Simulation summary

| crystal | space group | case | theory | result | expt. |
|---|---|---|---|---|---|
| Zn3P2S8 | No. 118 | - | PBE0 | computed band gap 4.29 eV | band gap 3.12 eV (optical) |
| BaMn2P2 | I4/mmm | - | PBE+D3 | compression modulus 93 GPa | - |
| double perovskite Ca2AlNbO6 | - | - | GGA-PBEsol | static relative permittivity 24.2 | static permittivity 30 (dielectric resonator) |
| Na2In2GeS6 | No. 9 | based on the r²SCAN-rVV10 crystal structure | G0W0 from r²SCAN | computed minimum direct band gap 4.09 eV | band gap 3.17 eV (powder, 298 K, UV-vis diffuse reflectance) |